First-principles data

- ordered NaZnSb0.5As0.5 (P-4m2, #115): SevenNet-l3i5 (machine-learned potential) atomic volume 23.4 Å³ per atom
- ordered In0.25Al0.75Sb0.25As0.75 (P3m1, #156): MS-B86bl effective mass of electrons 0.09 m₀
- PbPtCoU2 (Pmc21, #26): PET-OMat-S (machine-learned potential) atomic volume 20.8 Å³ per atom
- CuBa2O3 (Immm, #71), -0.8% biaxial strain in the (001) plane: PBEsol electronic DOS in a window of about ±0.2 eV centered on the Fermi energy 0.118 states/eV per atom, ΔE vs. the undeformed cell 1.248 meV/atom, average in-plane stress (tensile positive) -1.319 GPa
- CdCu2GeSe2Te2 (C2, #5), -0.8% biaxial strain in the (010) plane: mBJ calculated E_gap 0.54 eV
- CsBr3 (R-3m, #166): PET-OMat-S (machine-learned potential) E_f -1.13 eV per atom [expt.: CsBr3 (Pnma): formation enthalpy -432.6 kJ/mol, or -1.121 eV/atom (298.15 K, National Bureau of Standards evaluation of measurements)]
- NbTaTiN3 (P3m1, #156), at 6 GPa: PBEsol atomic volume 9.9 Å³ per atom
- TiV2CrN4 (Imma), Imma order with 62% unlike pairs: HSE06 (remark: doubtful) largest local spin magnetic moment μ_spin 2.561 μ_B
- MgCN2 (R-3m, #166): r2SCAN+rVV10 reciprocal of the direction-averaged inverse hole effective mass 1.146 m₀
- Lu4SrBa2O9 (R32, #155): PBEsol reciprocal of the direction-averaged inverse hole effective mass 0.970 m₀
- C4H6Cl10Ge4 (P-1, #2), +1% uniaxial strain along [010]: MACE-MPA-0+D3(BJ) (machine-learned potential) atomic volume 20.8 Å³ per atom
- ZnLiNaO2 (P3m1, #156), -3.6% uniaxial strain along [0001]: PBEsol effective mass of electrons 0.27 m₀